PET-OMat-S (machine-learned potential) predicts that diamond cubic Si has a V/N of 20.4 Å3/atom. In the lab, Si (Fd-3m) shows a volume of 20.02 Å³/atom (298 K, diffraction).

DFT-HSE06 predicts that LaRu2Si2N (#139) (+3% uniaxial strain along [110]) has a V/N of 16.0 Å3/atom.

r2SCANh gives ordered In0.75Al0.25Sb (#25) a V/N of 33.3 Å3/atom.

r2SCAN+D3(BJ) gives BiIn2SbTe6 (#8) a V/N of 32.7 Å3/atom.

OFR2 predicts that YAlB (Cmcm) has a V/N of 17.4 Å3/atom.

DFT-PBEsol predicts that SrLaAuSTe2 (#63) has a V/N of 27.9 Å3/atom.

DFT-r2SCAN gives Cu2In2S3O (#8) a V/N of 20.1 Å3/atom.

GFN1-xTB (tight binding) gives Ga7N2P4As (R3m) a V/N of 20.1 Å3/atom.

GFN1-xTB (tight binding) gives ordered Sn0.625Si0.375 (#38) a V/N of 28.6 Å3/atom.

DFT-r2SCAN predicts that In2SSe2 (#44) has a V/N of 29.0 Å3/atom.

OFR2 gives LuCu4In (F-43m) (+1.2% biaxial strain in the (001) plane) a V/N of 14.9 Å3/atom.

PET-OMat-S (machine-learned potential) predicts that ordered NiGa0.5Al0.5 (#225) has a V/N of 12.1 Å3/atom.